- LiTaTeO6 (P-421m): r2SCAN+rVV10 compression modulus 110 GPa
- triclinic La2W2O9 (10-1) surface: DFT-r2SCAN surface energy σ 0.63 J m-2
- Ba8MgNi7F32 (P1): r2SCAN+U ΔE_f -3.37 eV/atom
- Ti5Si4 (110) surface (P41212, No. 92): DFT-r2SCAN surface energy σ 2.04 J m-2
- Pd2Se3 (Pmmn, No. 59): r2SCAN+rVV10 volume per atom 23.7 Å^3/atom
- Mg2Au3 (112) surface (I4/mmm, No. 139): DFT-r2SCAN surface energy σ 0.95 J m-2
- langasite-type La3Ga5SnO14: HSE06 with spin-orbit coupling where it matters, at 300 K HSE06 electron DOS mass 0.41 m0
- Rh8Zn5B4 (Cmmm), (100) surface: DFT-r2SCAN surface energy σ 1.86 J m-2
- LaTmCu2W4O16 (P1, No. 1): DFT-HSE06 D_calc 7.58 g/cm3, energy above the convex hull of competing phases 45 meV atom⁻¹
- YFe4Ge2 (Pnnm, No. 58): DFT-r2SCAN ΔE for the lowest-energy site swap of two unlike atoms 1.52 eV
- CsNd2CuSe4 (Cmcm, No. 63), neutral copper monovacancy: DFT-r2SCAN (remark: 4f moments left out) change in net spin moment caused by a single vacancy 0.00 μ_B
- Zr2CBi (0001) surface (P63/mmc, No. 194): DFT-r2SCAN surface energy σ 1.06 J m-2
- Bi2CoO6 (P321, No. 150): DFT-r2SCAN volume per atom 12.4 Å^3/atom
- lead vanadate fluorapatite (Pb5V3O12F): DFT-r2SCAN magnetic moment 0.00 Bohr magnetons per atom
- Sr16HfGe7O32 (P1, No. 1), without spin polarization: r2SCANh calculated bandgap 5.24 eV
- Y7ZnIn8Te16 (Cm, No. 8): HSEsol ΔE_f -1.01 eV/atom
- YFe5B2 (P4/mmm): DFT-r2SCAN compression modulus 132 GPa
- TaNbC2 (R-3m, No. 166): r2SCAN+rVV10 volume per atom 11.1 Å^3/atom
- BaTiN2 (001) surface (P4/nmm, No. 129): G₀W₀@r2SCAN, with the vacuum from r2SCAN E_vac − E_CBM (G_0W_0) 0.51 eV
- OsBe7Ge8As16 (02-1) surface (P1, No. 1): DFT-r2SCAN surface energy σ 0.83 J m-2
- CaTi2SnO6 (Amm2, No. 38): DFT-PBEsol ΔE_f -2.80 eV/atom
- CePd3Se4 (Pm-3n, No. 223): r2SCAN+rVV10 D_calc 7.47 g/cm3, energy above the convex hull of competing phases -12 meV atom⁻¹, cohesion energy 4.51 eV/atom, DOS at E_F 0.46 per eV per atom
- chalcopyrite lithium aluminum ditelluride, neutral aluminum monovacancy: DFT-r2SCAN change in net spin moment caused by a single vacancy 1 μ_B
- TaSi15B8P8 (C2, No. 5): DFT-r2SCAN (remark: the magnetic order is undecided) magnetic moment 0.03 Bohr magnetons per atom
- Cs3CdTe3 (P-1, No. 2): r2SCAN+rVV10 volume per atom 43.4 Å^3/atom
- alpha-tin(II) oxide: r2SCAN+rVV10 particle elongation (Gibbs–Wulff construction) 1, equilibrium crystal shape (ECS) flatness 2.35, fractional area of the dominant set of symmetry-equivalent faces on the Wulff polyhedron 44 %, average surface energy γ_avg of the Wulff particle 0.48 J m-2, formation energy at a particle size of 5 nm -1.353 eV/atom, Wadell sphericity of the Wulff polyhedron 0.84
- K3In2Te4 (100) surface (P-1, No. 2): DFT-r2SCAN surface energy σ 0.10 J m-2
- CaB2C2 (I4/mcm): an optimally tuned hybrid calculated bandgap 0.93 eV
- Ba3W2O9 (R-3m): DFT-r2SCAN self-trapped hole (STH) binding energy 0.77 eV, energy of the self-trapped hole level above the valence band maximum 2.15 eV, energy level above the VBM of a hole self-trapped on O 2.15 eV
- Cd2TeO5 (C2/c, No. 15): DD-RSH-CAM with spin-orbit coupling calculated bandgap 3.46 eV
- beta-Zr2N2S: DFT-HSE06 volume per atom 14.4 Å^3/atom [experiment: volume 14.47 Å³/atom (diffraction)]
- Co2ZnB (C2/m, No. 12): DFT-PBEsol D_calc 8.43 g/cm3, energy above the convex hull of competing phases 25 meV atom⁻¹, DOS at E_F 0.81 per eV per atom